We ran PBE+D3(BJ) on NbW2TaSe8 in P3m1, no. 156 and found that its atomic volume is 21 Å^3/atom.

When Ba2AuAlCl8 in P4mm is calculated with PBE+D3(BJ), the atomic volume is 27 Å^3/atom.

When Mn2FeTe3 in R-3c, no. 167 (-1.5% (0001) biaxial strain) is calculated with PBEsol, the atomic volume is 19 Å^3/atom.

We ran PET-OMAD-S (machine-learned potential) on β-LiGaO2 and found that its atomic volume is 11 Å^3/atom. As measured, it has a volume of 10.75 Å³/atom (diffraction).

When In2TeS in R-3m, no. 166 (under 1.5 GPa) is calculated with PBE, the atomic volume is 26 Å^3/atom.

We ran PBEsol on Na2AgInF6 in Fm-3m, no. 225 and found that its atomic volume is 17 Å^3/atom.

When LaPd2Ga3 in P6/mmm, no. 191 (-1.2% (10-10) biaxial strain) is calculated with r2SCAN, the atomic volume is 18 Å^3/atom. As measured, unstrained LaPd2Ga3 (P6/mmm) has a volume of 18.29 Å³/atom (diffraction).

When In2GaSb2Bi in Imm2, no. 44 is calculated with MACE-MPA-0 (machine-learned potential), the atomic volume is 35 Å^3/atom.

When Sr2MnCoO6 in P4/mmm, no. 123 is calculated with PBE, the atomic volume is 11 Å^3/atom.

We ran MACE-MPA-0 (machine-learned potential) on TiCo2Al in P4/mmm, no. 123 (+3% (110) biaxial strain) and found that its atomic volume is 13 Å^3/atom.

We ran r2SCAN on ZrN in P6_3/mmc, no. 194 and found that its atomic volume is 12 Å^3/atom. In the lab, ZrN (Fm-3m) shows a volume of 11.99 Å³/atom (diffraction).

When Y2PbTiO6 in R32 is calculated with PW91, the atomic volume is 15 Å^3/atom.

We ran PET-MAD-S 1.6+D3(BJ) (machine-learned potential) on GeSiO4 in P321, no. 150 (+2% uniaxial deformation along [0001]) and found that its atomic volume is 16 Å^3/atom.

When Na4Ni3ZnF12 in Im-3m, no. 229 is calculated with PBE+U, the atomic volume is 13 Å^3/atom.

When CoAg2Cu in Pmm2, no. 25 (under 9 GPa) is calculated with SevenNet-0 (machine-learned potential), the atomic volume is 14 Å^3/atom.

We ran MACE-MPA-0 (machine-learned potential) on BaPbRu2O6 in Imm2, no. 44 and found that its atomic volume is 13 Å^3/atom.